Computed values

PET-OMAD-S (machine-learned potential) predicts that HgZn2SeTe2 in P3m1 has a shear modulus (Hill average) of 19.25 GPa, a Young's modulus (Hill average) of 51.04 GPa, an elastic constant C11 of 79.28 GPa, an elastic constant C12 of 35.16 GPa, an elastic constant C13 of 30.66 GPa and an elastic constant C33 of 87.83 GPa. PET-OMAD-S (machine-learned potential) gives CdPtH6 in R-3 (at 6 GPa) a volume of 7.9 Å³ per atom. PET-OMAD-S (machine-learned potential) gives InGa2SbBi2 in P3m1 a formation energy of 0.01 eV per atom. r²SCAN gives Sc3AlN4 in P-43m (-0.75% uniaxial strain along [110]) a volume of 13.4 Å³ per atom. PBE predicts that CHf3O8 in R3m has a calculated band gap of 3.54 eV. Stillinger-Weber (force field) gives Hg2Zn3S4Se in R3m a shear modulus (Hill average) of 29.26 GPa, a Young's modulus (Hill average) of 78.29 GPa, an elastic constant C11 of 121.8 GPa, an elastic constant C12 of 59.64 GPa, an elastic constant C13 of 57.65 GPa and an elastic constant C33 of 130.5 GPa. HSE06@PBE gives open-framework Si (Si24) in Cmcm (-2.4% uniaxial strain along [010]) a calculated band gap of 0.90 eV. As measured, unstrained Si (Si24, Cmcm) has a band gap of 1.35 eV (quasi-direct). PBEsol gives MgCdZnO3 in P3m1 (-0.5% biaxial strain in the (0001) plane) (remark: without LO-TO splitting) a highest zone-center phonon of 614 cm⁻¹. PBEsol gives L10 iron palladium a lowest optical phonon at the zone centre (negative if imaginary) of 174.9 cm⁻¹. PET-OMAD-S (machine-learned potential) gives Ge2Si in P-3m1 a volume of 21.7 Å³ per atom. PBE gives cubic niobium stannide a calculated band gap of 0.00 eV. Experiment gives Nb3Sn (Pm-3n) a band gap of 0 eV (A15, a metal, no gap). r²SCAN predicts that SrCd2Sb2 in P-3m1 (remark: doubtful: it includes the strain energy of another functional's geometry) has a formation energy of -0.65 eV per atom. r²SCAN predicts that Sn2GeC7 in Imm2 has a formation energy of 1.03 eV per atom. HSE06 gives SnSi4C5 in I-4m2 a calculated smallest direct gap of 2.101 eV. PBE gives CsPbIF2 in P4/mmm a calculated band gap of 2.19 eV. PBEsol gives HfVO4 in I-4m2 (started as F222) a density of states within about 0.2 eV of the Fermi level of 0.553 states/eV per atom, a spin polarisation near the Fermi level of 94.30 %, a largest spin moment on one atom of 0.996 μB and an energy relative to the I-4m2 structure of 0.16 meV/atom. PBEsol gives CoPdNi2 in Pmm2 (-2.4% biaxial strain in the (010) plane) a magnetic moment of 0.85 μB per atom. rev-vdW-DF2 predicts that Ti2IrCu in P21/m (remark: doubtful: it includes the strain energy of another functional's geometry) has a formation energy of -0.35 eV per atom. PBEsol gives CSi2N4 in P21/m (+1% uniaxial strain along [010]) a lattice constant a of 7.188 Å, a lattice constant b of 2.784 Å, a lattice constant c of 7.272 Å, a density of 3.250 g/cm³, a mean distance to the nearest neighbour of 1.580 Å and a shortest distance from Si to its first shell of neighbours of 1.712 Å. PBE gives TaNb2CN2 in Imm2 a longest distance from N to its first shell of neighbours of 2.330 Å. PBE gives aluminum nitride (AlN) in Fm-3m a calculated smallest direct gap of 5.410 eV. Measurements on AlN (F-43m) find a smallest direct gap of 5.93 eV (film, spectroscopic ellipsometry). PBEsol predicts that wurtzite boron arsenide has a volume of 13.6 Å³ per atom. In experiments on BAs (F-43m), the volume is 13.63 Å³/atom (diffraction). HSE06@PBE predicts that Ge3SiO8 in P2/m (+1.6% biaxial strain in the (010) plane) has a calculated band gap of 3.81 eV. PBEsol gives hafnium titanate (HfTiO4) in C2/m (+2.4% biaxial strain in the (001) plane) a mean in-plane stress, positive in tension of 6.785 GPa. PBE gives CoPd2NiGe4 in Pm a volume of 15.0 Å³ per atom. PBEsol gives W2MoO9 in Cmmm (-1.6% biaxial strain in the (001) plane) (remark: doubtful: the gap is so narrow that the bands may be inverted) a hole mass (harmonic mean over directions) of 1.857 m_e. PBEsol predicts that Cs2AgInI6 double perovskite has a volume of 40.1 Å³ per atom. PBE predicts that In4S5Se in C2 (+2.4% biaxial strain in the (010) plane, other dimensions held) has a mean distance to the nearest neighbour of 2.632 Å, a shortest distance from Se to its first shell of neighbours of 2.777 Å and a longest distance from Se to its first shell of neighbours of 2.811 Å. PBE predicts that Be2TeS in P-4m2 has a formation energy of -0.60 eV per atom. LDA predicts that B2 TiFe (+1.2% biaxial strain in the (001) plane) has a density of states within about 0.2 eV of the Fermi level of 0.336 states/eV per atom and a mean Fermi velocity of 4.314 10⁵ m/s. PBEsol predicts that Sn2GeSiO8 in Pm (+3% biaxial strain in the (001) plane, other dimensions held) has a mean distance to the nearest neighbour of 1.930 Å, a shortest distance from Si to its first shell of neighbours of 1.781 Å and a longest distance from Si to its first shell of neighbours of 1.959 Å. PBE predicts that W3ReSe8 in P-6m2 (remark: doubtful: the average over energy may be far from the value at the Fermi level itself, and can even change the other way) has a density of states within about 0.4 eV of the Fermi level of 0.253 states/eV per atom.